Computed values

Al2As2InN (I-4m2) by PET-OMat-S (machine-learned potential) -> bulk modulus B0 80 GPa
Zn4Te3Se (P-43m) by GGA-PBEsol -> bulk modulus B0 53 GPa
Hf3ScN4 (Pm-3m) by PET-OMAD-S (machine-learned potential) -> bulk modulus B0 242 GPa
B20 cobalt monosilicide by PET-OMAD-S (machine-learned potential) -> bulk modulus B0 226 GPa [experimental value: bulk modulus = 207 GPa]
Ag3Pb (Pm-3m) by GGA-PBEsol -> bulk modulus B0 87 GPa
L12 TiZn3 (Pm-3m) by PET-OMAD-S (machine-learned potential) -> bulk modulus B0 92 GPa
CaMg3O4 (Pm-3m) by PET-OMAD-S (machine-learned potential) -> bulk modulus B0 142 GPa
TiTaCN (P4/mmm) by PET-OMAD-S (machine-learned potential) -> bulk modulus B0 283 GPa
Sc4C3 (R-3m) by GGA-PBEsol -> bulk modulus B0 123 GPa [experimental value: Sc4C3 (I-43d): bulk modulus = 157 GPa]
RuSiW (F-43m) by PET-OMat-S (machine-learned potential) -> bulk modulus B0 237 GPa
vacancy-ordered double perovskite Cs2SnCl6 (Fm-3m) by GGA-PBEsol -> bulk modulus B0 11 GPa
α-ThSi2-type calcium disilicide by PET-OMAD-S (machine-learned potential) -> bulk modulus B0 64 GPa
ordered Mg0.5Zn0.5O (P-6m2), uniaxially strained by +1% along [1-100] by GGA-PBEsol -> bulk modulus B0 142 GPa
AuSc (R-3m) by GGA-PBEsol -> bulk modulus B0 117 GPa
CHfN2Ti2 (P3m1) by PET-MAD-S 1.6 (machine-learned potential) -> bulk modulus B0 245 GPa
MgRu2 (Fd-3m) by GGA-PBEsol -> bulk modulus B0 180 GPa
AuInPdSb (P3m1) by PET-OMat-S (machine-learned potential) -> bulk modulus B0 79 GPa
dimagnesium silicide (Fm-3m), uniaxially strained by -1.5% along [110] by GGA-PBEsol -> bulk modulus B0 59 GPa [experimental value: unstrained Mg2Si (Fm-3m): bulk modulus = 55 GPa (Voigt average from measured stiffnesses)]
AlAsInP (P3m1) by GGA-PBEsol -> bulk modulus B0 69 GPa
F3Li2Na (Immm) by PET-MAD-S 1.6+D3(BJ) (machine-learned potential) -> bulk modulus B0 67 GPa
wurtzite boron nitride by rev-vdW-DF2 -> bulk modulus B0 375 GPa [experimental value: bulk modulus = 400 GPa (wurtzite, 300 K)]
Cu3Au-type Ag3Au by GGA-PBEsol -> bulk modulus B0 132 GPa
delta-niobium dihydride by GGA-PBEsol -> bulk modulus B0 193 GPa
wurtzite zinc monoxide, pressure: 4 GPa by GGA-PBEsol -> bulk modulus B0 165 GPa [experimental value: ZnO (wurtzite, P63mc) at ambient pressure: bulk modulus = 139.4 GPa]
rock-salt barium monoselenide (Fm-3m), pressure: 3 GPa by GGA-PBEsol -> bulk modulus B0 53 GPa [experimental value: BaSe (Fm-3m): bulk modulus = 43 GPa (high-pressure x-ray diffraction)]
Al2CoCu (Fm-3m) by LDA -> bulk modulus B0 175 GPa
L12 zirconium trialuminide by GGA-PBEsol -> bulk modulus B0 109 GPa
platinum (Fm-3m) by vdW-DF2 -> bulk modulus B0 169 GPa [experimental value: bulk modulus = 278.3 GPa (298 K, isothermal)]
Mo2NbPt (P4_2/mmc) by PET-MAD-S 1.6 (machine-learned potential) -> bulk modulus B0 207 GPa
N4RuZr3 (I4/mmm) by MACE-MPA-0 (machine-learned potential) -> bulk modulus B0 227 GPa
MoNiTiW (F-43m) by r²SCAN -> bulk modulus B0 227 GPa
CdSc (Pm-3m), cell parameters taken from AgCd by LDA -> bulk modulus B0 160 GPa